First-principles data

At the SevenNet-0 (machine-learned potential) level, beta-Si3N4 (P63/m symmetry prior to optimization) shows a formation energy per atom of -1.15 eV/atom. Experimentally, it has a formation enthalpy of -828 kJ/mol (powder, 298.15 K, fluorine combustion calorimetry). According to GGA-PBEsol, Sc2H3P3O9 in P6_3/m ((0001) plane strained biaxially by +1.2%) has a calculated smallest valence-to-conduction band gap at the same k-point of 4.617 eV.